(001) Sr2ZnSbP surface (Cmc21, No. 36) by r²SCAN+rVV10 (remark: may be polar) => surface energy 0.78 J/m2
MgPd6Tl (I4mm, No. 107) by r²SCAN, from the optical spectrum => plasma energy of the free electrons 3.53 eV
MgBe2Se3 (Cc, No. 9) by HSE06 => calculated least direct gap 3.85 eV
(110) Zr3Ni3Sb4 surface (I-43d, No. 220), no spin by r2SCAN => work function 4.52 eV
BiMoO4 (P-1), (010) surface by r2SCAN => surface energy 0.48 J/m2
LiSi2N3 (Cmc21, No. 36) by DD-r²SCANH => calculated band gap 7.63 eV; vs measured: band gap = 6.4 eV (powder)
(100) Hf2Co surface (I4/mcm, No. 140) by r2SCAN => surface energy 2.10 J/m2
MnZn2Ga (P4/mmm, No. 123) by r2SCAN => bulk modulus 91 GPa